Cu2ScInO4 (R-3m) by r²SCAN+D3(BJ)-ATM → computed band gap 0.91 eV
MnPtNiGa (F-43m) by DFT-PBEsol → energy of formation -0.37 eV per atom
Zr2RuCo (R-3m) by DFT-HSE06 (remark: not the ground state) → energy of formation -0.65 eV per atom
La6As2P3Te (C2/m) by optB88-vdW → density of states within about 0.4 eV of the Fermi level 0.229 states/eV per atom
VW3C2N2 (P3m1) by DFT-HSE06 → energy of formation -0.31 eV per atom
SiSe2 (Pa-3) by r²SCAN+D3(BJ) → volume 19.1 Å³ per atom [lab value: SiSe2 (Ibam): volume = 28.25 Å³/atom (diffraction)]
ordered Cd0.125Hg0.375Zn0.5Se (P3m1) by DFT-HSE06 → computed band gap 0.73 eV
Mn5Rh (Amm2) by DFT-PBEsol → energy of formation -0.05 eV per atom